First-principles data

- Mg<sub>2</sub>GeO<sub>4</sub> (I-42d), biaxial ε<sub>∥</sub> = -1.5%, (001) plane: PET-MAD-S 1.6 (machine-learned potential) volume 12 Å^3/atom [lab value: unstrained Mg2GeO4 (Fd-3m): volume 10.01 Å³/atom (diffraction)]